First-principles data

Calculations on HgCr2S4 (space group Fd-3m) with MS2 (remark: without LO-TO splitting) yield a top zone-centre optical mode of 385 cm-1.
With r2SCAN+D4, we obtain for α-CaF₂ a highest zone-center phonon frequency with LO-TO splitting of 478 cm-1 and a LO phonon frequency at Γ of 478 cm-1. When CaF2 (Fm-3m) is measured, the zone-centre LO phonon is 463 cm⁻¹ (infrared absorption).
Calculations on BiO(IO₃) (space group Pca2₁, no. 29) with PBE0 yield a computed bandgap energy of 4.52 eV. When it is measured, the optical gap is 3.27 eV (indirect, hydrothermal photocatalyst powder, UV-vis diffuse reflectance Tauc).
With DFT-r2SCAN, we obtain for pyrite-type OsTe₂ a formation energy of -0.14 eV/atom.
Calculations on monoclinic NiP₂ with optB86b-vdW yield a computed bandgap energy of 0.33 eV. In the lab, it shows a band gap of 0.5 eV (monoclinic, polycrystal, thermal gap, extrapolated to 0 K, resistivity versus temperature).
With DFT-PBE, we obtain for β-AgI an effective isotropic shear modulus μ of 6.12 GPa, an effective isotropic Young modulus Y of 17.0 GPa, an isotropic Poisson ratio ν of 0.391, a C11 of 34.5 GPa, a C12 of 22.9 GPa and a C13 of 19.9 GPa. In experiments on it, the shear modulus is 4.4 GPa (β), the Young's modulus is 12 GPa (β), the Poisson's ratio is 0.4 (β), the C11 is 29.3 GPa (wurtzite, 298 K), the C12 is 21.3 GPa (295 K) and the C13 is 19.6 GPa (β, single crystal, 298 K, constant electric field).
Calculations on full-Heusler Ni₂NbGa with DFT-r2SCAN yield a cell volume per atom of 13.1 Å³ per atom.
Calculations on X2-Y₂SiO₅ (space group C2/c, no. 15) with PBE+D3 (remark: of the electrons alone, at long wavelengths) yield a refractive index of 1.87 and an optical anisotropy Δn of 0.0292. When it is measured, the refractive index is 1.8 (at 420 nm, at emission peak wavelength).
Calculations on RbC₈ (space group Fddd, no. 70) with revTPSS yield a formation energy of -0.04 eV/atom. Measurements on it find a formation enthalpy of -11.6 kcal/mol, or -0.0559 eV/atom (298 K).
With LAK, we obtain for BaAg2SnS4 (space group I222) a cell parameter a of 7.007 Å, a unit-cell parameter b of 7.341 Å and a c-axis lattice parameter of 8.315 Å. Experiment gives it a = 6.885, b = 7.122, c = 8.136 Å (single crystal, single-crystal X-ray diffraction, on the paper's own axes).
With MS2, we obtain for antiferroelectric orthorhombic PbHfO₃ a cell volume per atom of 13.9 Å³ per atom. Experimentally, PbHfO3 (Pbam) has a volume of 13.97 Å³/atom (diffraction).
With PBE+D3, we obtain for zircon-type YbVO₄ a formation energy of -2.74 eV/atom.
With optB88-vdW, we obtain for CaMn₂O₄ (space group Pbcm, no. 57) a cell volume per atom of 10.9 Å³ per atom. In the lab, CaMn2O4 (Pbcm) shows a volume of 10.64 Å³/atom (2 K, diffraction).
Calculations on xenotime YPO₄ (space group I4₁/amd, no. 141) (single point on the r2SCAN geometry) with an optimally tuned hybrid with spin-orbit coupling yield a computed bandgap energy of 9.47 eV. In experiments on it, the optical gap is 8.55 eV (powder, 7 K, exciton peak in VUV luminescence excitation spectrum).
Calculations on alpha-Na₂IrO₃ with revPBE yield a formation energy of -1.06 eV/atom.
Calculations on reedmergnerite (NaSi₃BO₈) with optB88-vdW yield a C33 of 118 GPa, a C44 of 57.2 GPa and a C66 of 37.7 GPa.
With r2SCANh, we obtain for filled skutterudite LaFe₄Sb₁₂ (remark: perhaps far from converged in the k-mesh) an effective isotropic shear modulus μ of 54.4 GPa, an effective isotropic Young modulus Y of 127 GPa, an isotropic Poisson ratio ν of 0.171, a C11 of 156 GPa, a C12 of 18.8 GPa and a C13 of 18.8 GPa. In experiments on it, the shear modulus is 57 GPa (skutterudite, 298 K, 99% dense), the Young's modulus is 141 GPa (ultrasound and nanoindentation) and the Poisson's ratio is 0.23 (skutterudite, 298 K, 99% dense).
With HSE06+D3, we obtain for Na2WO4 (space group Fd-3m) a computed bandgap energy of 6.88 eV.
Calculations on BaNiF₄ (space group Cmc2₁, no. 36) with r2SCAN0 yield a formation energy of -3.60 eV/atom.
With PBE+D3, we obtain for monoclinic WO2 (space group P21/c) a net spin moment of 0.00 Bohr magnetons per atom.
Calculations on Eu2O2(SO4) (space group C2/c) with HSE06+D3 yield a formation energy of -2.58 eV/atom.
With DD-RSH-CAM with spin-orbit coupling, we obtain for double perovskite La₂MgTiO₆ (single point on the r2SCAN geometry) a computed bandgap energy of 6.21 eV.
With AM05, we obtain for PrB₆ (space group Pm3̄m, no. 221) a cell volume per atom of 10.0 Å³ per atom. In experiments on it, the volume is 10.00 Å³/atom (diffraction).
With optB86b-vdW, we obtain for AlB2-type HfB₂ (space group P6/mmm, no. 191) a bulk elastic modulus of 258 GPa. When it is measured, the bulk modulus is 222 GPa.